First-principles data

TiMoCo (Ima2)
functional: PET-OMAD-S (machine-learned potential)
volume: 13.7 Å³/atom

tetragonal stannous oxide
functional: LDA
volume: 17.0 Å³/atom
experimental value: volume = 17.46 Å³/atom (diffraction)

antifluorite rubidium selenide (Fm3̄m)
functional: PET-MAD-S 1.6+D3(BJ) (machine-learned potential)
volume: 42.1 Å³/atom
experimental value: volume = 42.97 Å³/atom (diffraction)

LiSrAl₂InP₄ (P4̄2m)
functional: PBE+D3
volume: 23.6 Å³/atom

Al₃In₃Ga₂P₆As₂ (P1)
functional: r²SCAN
volume: 22.9 Å³/atom

W₃MoO₁₂ (P4mm)
functional: PBEsol
volume: 13.9 Å³/atom

FePtNi₂ (P6̄m2)
functional: EAM (force field)
volume: 11.8 Å³/atom

Ni2Si (Pnma)
functional: PBEsol
volume: 10.6 Å³/atom
experimental value: volume = 10.87 Å³/atom (diffraction)

Mg2PbO4 (Fd-3m)
functional: PBE
volume: 12.3 Å³/atom

CdYO₂Br (P2₁/m)
functional: PBEsol
volume: 20.9 Å³/atom

TaNbC₂ (P4/mmm)
functional: r²SCAN
volume: 11.2 Å³/atom

MgZn₃O₄ (Cm)
functional: SevenNet-0 (machine-learned potential)
volume: 12.4 Å³/atom

CdHgSSe (P3m1)
functional: PET-MAD-S 1.6 (machine-learned potential)
volume: 27.5 Å³/atom

IrGe (Pnma)
functional: MACE-MPA-0 (machine-learned potential)
volume: 15.9 Å³/atom
experimental value: volume = 15.37 Å³/atom (diffraction)

LiTi2S4 (Fd-3m)
functional: PBEsol
volume: 18.1 Å³/atom

Zn₂Hg₂S₂TeSe (Pm)
functional: PBE
volume: 26.7 Å³/atom

SiHfO₄ (P4/nbm)
functional: PBEsol
volume: 9.5 Å³/atom
experimental value: SiHfO4 (I41/amd): volume = 10.73 Å³/atom (diffraction)

TaNbTe₈ (P422)
functional: r²SCAN
volume: 30.4 Å³/atom

CuAg3O2 (Ibam)
functional: PBE
volume: 15.1 Å³/atom

copper germanium selenide (Cc)
functional: PET-MAD-S 1.6 (machine-learned potential)
volume: 21.6 Å³/atom
experimental value: volume = 21.48 Å³/atom (293 K, diffraction)

PdTe2 (Pa-3)
functional: PBEsol
volume: 23.7 Å³/atom
experimental value: PdTe2 (P-3m1): volume = 23.90 Å³/atom (113 K, diffraction)

SnGeSi₄O₁₂ (C2)
functional: rigid-ion Morse (force field)
volume: 14.3 Å³/atom

CdHgBe₂S₄ (P3m1)
functional: PBEsol
volume: 19.2 Å³/atom

hafnium titanate (C2/m)
functional: PET-MAD-S 1.6 (machine-learned potential)
volume: 13.2 Å³/atom